| Formula | Symmetry | Case | Method | Remark | Result | observed |
|---|---|---|---|---|---|---|
| NbMoSeTe3 | P3m1 | +3% biaxial strain in the (0001) plane, other dimensions held | r²SCAN+rVV10 | - | lowest zone-center optical phonon frequency (negative if imaginary) 19.06 cm^-1 | - |
| Hf2TiSe3Te3 | #156 | +3% uniaxial strain along [11-20] | r²SCAN+D3(BJ) | - | lowest zone-center optical phonon frequency (negative if imaginary) 17.21 cm^-1 | - |
| CaPtN | P4/mmm | - | optB88-vdW | - | volume 16.7 Å3/atom | - |
| Zn7S4Se3 | R3m | - | r²SCAN+D4 | - | E_f -0.94 eV atom⁻¹ | - |
| Cu2GaBSe4 | #82 | - | PET-OMAD-S (machine-learned potential) | - | E_f -0.29 eV atom⁻¹ | - |
| Mo2Ru3Ag3 | Amm2 | - | DFT (PBEsol) | - | density of electronic states g(E) within roughly 0.2 eV on either side of the Fermi level 0.678 states/eV per atom; Voigt–Reuss–Hill shear modulus 86.61 GPa; Hill-averaged Young's modulus 226.6 GPa; ν_VRH 0.308; polycrystalline longitudinal sound velocity 5.250 km/s; shear sound speed (polycrystalline) 2.764 km/s | - |
| TiSi2C3 | #25 | - | PET-OMAD-S (machine-learned potential) | without LO-TO splitting | highest Γ-point phonon frequency 815 cm^-1 | - |
| SrAgIn | Imm2 | -2.25% biaxial strain in the (001) plane, other dimensions held | DFT (r2SCAN) | - | computed energy gap 0.00 eV | - |
| RbAgPbF6 | #149 | on the lattice of CsAgPbF6 | DFT (PBEsol) | doubtful | total (electronic + ionic) dielectric constant 6.9 | - |
| BaZnOPo | #186 | - | DFT (r2SCAN) | - | CBM effective mass 0.13 mₑ | - |
| MgPt2In | #63 | - | DFT (PBEsol) | - | density of electronic states g(E) within roughly 0.2 eV on either side of the Fermi level 0.252 states/eV per atom; Voigt–Reuss–Hill shear modulus 51.66 GPa; Hill-averaged Young's modulus 139.3 GPa; ν_VRH 0.348; polycrystalline longitudinal sound velocity 4.066 km/s; shear sound speed (polycrystalline) 1.963 km/s | - |
| bismuth sulfide bromide | #156 | - | HSE06+D3(BJ) | doubtful: it includes the strain energy of another functional's geometry | E_f -0.69 eV atom⁻¹ | BiSBr (Pnma): formation enthalpy -0.5811 eV/atom (powder, 298 K, decomposition pressure measurements) |
| MgTi2Pt2 | Immm | - | PBEsol+SOC | - | magnetic moment 0.17 μB per atom | - |
| Rh8CuAu | #83 | - | LAK | doubtful: it includes the strain energy of another functional's geometry | enthalpy of mixing ΔH_mix from the I4/m end members Rh4Cu and Rh4Au -1.599 meV per atom | - |
| TiWSe2Te2 | #187 | on the lattice of NbWSe2Te2 | rVV10 | - | lowest zone-center optical phonon frequency (negative if imaginary) 18.15 cm^-1 | - |
| VNi | P4/mmm | - | revTPSS | - | density of electronic states g(E) within roughly 0.2 eV on either side of the Fermi level 0.904 states/eV per atom; mean Fermi velocity ⟨vF⟩ 3.732 10⁵ m/s | - |